Q: What does LDA give for paraelectric hexagonal GaYO$_3$?
A: The electron effective mass is 0.35 m_0.

Task: estimate the GGA-PBE result for Zr$_3$HfC$_4$ (space group C2/m).
Answer: average volume per atom 12.9 A^3/atom

Task: estimate the MACE-MPA-0+D3(BJ) (machine-learned potential) result for In$_4$PAsSb$_2$ (space group P3m1) ((0001) in-plane biaxial strain of -2.25%, no out-of-plane cell relaxation).
Answer: energy relative to the unstrained structure 12.13 meV per atom and ⟨σ$_∥$⟩ (tension positive) -2.943 GPa

Q: What does GGA-PBEsol give for Ti$_2$PbSrO$_6$ (space group I-42m) (remark: doubtful)?
A: The harmonic mean of the directional hole effective masses is 1.034 m_0.

Q: What does MACE-MPA-0 (machine-learned potential) give for AlAg$_6$As (space group Pmm2)?
A: The lowest optical phonon frequency at Γ (imaginary shown as negative) is 53.69 cm^-1.

Task: estimate the GGA-PBE result for Sn$_6$SiO$_8$ (space group P6$_3$mc) (+1% [0001] uniaxial strain).
Answer: mean transverse strain ε$_{trans}$ -0.181 %

Task: estimate the r²SCAN result for beta-Ge3N4 (space group P63/m) (+1.6% uniaxial strain along [0001]).
Answer: energy relative to the unstrained structure 3.796 meV per atom and tension-positive uniaxial stress 6.085 GPa

Q: What does GGA-PBEsol give for CdTe (space group P6$_4$22) (-2% [0001] uniaxial strain)?
A: The mean transverse strain ε$_{trans}$ is 0.988 %.

Task: estimate the r²SCAN result for V$_6$Na$_3$N$_{11}$ (space group P4bm) (-1% [100] uniaxial strain).
Answer: theoretical E$_g$^dir 1.383 eV

Task: estimate the PW91 result for Sn$_5$S$_2$Se$_2$Te (space group R-3m) (lattice fixed to that of Ge$_5$S$_2$Se$_2$Te) (remark: doubtful).
Answer: electronic DOS in a window of about ±0.2 eV centered on the Fermi energy 0.090 states/eV per atom

Task: estimate the PET-OMat-S (machine-learned potential) result for Sn$_2$Ag$_5$Pd (space group Pmm2).
Answer: Voigt–Reuss–Hill shear modulus 19.53 GPa, aggregate Young's modulus Y (VRH) 54.18 GPa, Poisson's ratio (Voigt–Reuss–Hill average) 0.387, v$_L$ (polycrystal) 3.304 km s⁻¹, aggregate shear-wave velocity V$_S$ 1.417 km s⁻¹ and Debye characteristic temperature from elastic data 179.1 K

Q: What does r²SCAN give for TiHfPb$_2$O$_6$ (space group P4/mmm)?
A: The average volume per atom is 13.1 A^3/atom.

Task: estimate the vdW-DF result for Cd2SSe (space group R3m) (+1% biaxial strain in the (0001) plane).
Answer: electron effective mass 0.08 m_0

Q: What does LDA give for Nb3WMo3 (space group R3m) (+2% biaxial strain in the (0001) plane)?
A: The theoretical E$_g$ is 0.00 eV.

Q: What does PET-OMat-S (machine-learned potential) give for alpha-WO$_3$ (space group P4/nmm) (+0.75% [001] uniaxial strain) (remark: without LO-TO splitting)?
A: The highest optical phonon frequency at Γ is 989 cm^-1.

Task: estimate the GGA-PBEsol result for BiAlO$_4$ (space group P-42$_1$m).
Answer: E$_{form}$ -1.63 eV atom⁻¹

Task: estimate the MACE-MPA-0 (machine-learned potential) result for Ni$_2$CoFe$_5$B$_8$ (space group Pm).
Answer: average volume per atom 7.8 A^3/atom

Task: estimate the r²SCAN result for Hf$_2$Pb$_3$C$_3$Sn$_2$ (space group R3m) (remark: doubtful: it includes the strain energy of another functional's geometry).
Answer: E$_{form}$ 0.91 eV atom⁻¹

Q: What does GGA-PBE give for SnSiO4 (space group Cmmm)?
A: The average volume per atom is 10.2 A^3/atom.

Task: estimate the GGA-PBE result for tetragonal LaC$_2$.
Answer: electronic DOS in a window of about ±0.2 eV centered on the Fermi energy 0.350 states/eV per atom and Fermi velocity averaged over the Fermi surface 7.088 10⁵ m/s

Task: estimate the CHGNet 0.3.0 (machine-learned potential) result for Ga2AlP3 (space group P3m1) (+2% biaxial strain in the (0001) plane) (remark: without LO-TO splitting).
Answer: highest optical phonon frequency at Γ 281 cm^-1

Q: What does GGA-PBE give for ScGaO3 (space group Pnma) (+1.5% uniaxial strain along [001], other dimensions held)?
A: The theoretical E$_g$^dir is 3.915 eV.

Task: estimate the GGA-PBE result for InAl (space group Imma).
Answer: E$_{form}$ 0.19 eV atom⁻¹

Q: What does r²SCAN+D3(BJ) give for W$_4$SeS$_7$ (space group Cm) ((100) in-plane biaxial strain of -3%)?
A: The theoretical E$_g$^dir is 1.496 eV.

Q: What does GGA-PBEsol give for NbTaAsP (space group Imm2) ((010) in-plane biaxial strain of -3%)?
A: The maximum first-shell P–neighbour separation r$_{max}$ is 2.533 Å and the perpendicular strain ε$_⊥$ along the (010) normal is 3.028 %.

Task: estimate the MACE-MPA-0 (machine-learned potential) result for Ru$_2$BiNaO$_6$ (space group P4/mmm).
Answer: stiffness matrix element C44 39.16 GPa, Poisson's ratio (Voigt–Reuss–Hill average) 0.372, v$_L$ (polycrystal) 5.590 km s⁻¹, aggregate shear-wave velocity V$_S$ 2.521 km s⁻¹ and Debye characteristic temperature from elastic data 366.0 K

Q: What does revTPSS give for SnTiBa$_2$O$_6$ (space group Fm-3m)?
A: The theoretical E$_g$ is 2.76 eV.

Q: What does GGA-PBEsol give for Fe2Co3Ni3 (space group P4mm)?
A: The average volume per atom is 10.6 A^3/atom.

Task: estimate the r²SCAN result for PtIrTaW (space group Pmm2).
Answer: unit-cell parameter a 2.791 Å, length of lattice vector b 4.547 Å, c-axis lattice parameter 4.908 Å, mass per unit volume 20.05 g cm⁻³, average nearest-neighbor distance ⟨d$_{NN}$⟩ 2.762 Å and distance from tantalum to the closest atom in its first coordination shell 2.765 Å

Q: What does SCAN give for ZnCdSe$_2$ (space group P3m1)?
A: The average volume per atom is 25.4 A^3/atom.

Task: estimate the GGA-PBE result for CrTaC$_2$ (space group P4/mmm) (at a pressure of 5 GPa).
Answer: total magnetic moment per atom 0.51 μ_B/atom

Q: What does GGA-PBEsol give for ZrSiO$_4$ (space group F-43m)?
A: The average volume per atom is 23.4 A^3/atom.
As measured, ZrSiO4 (I41/amd) has a volume of 10.97 Å³/atom (diffraction).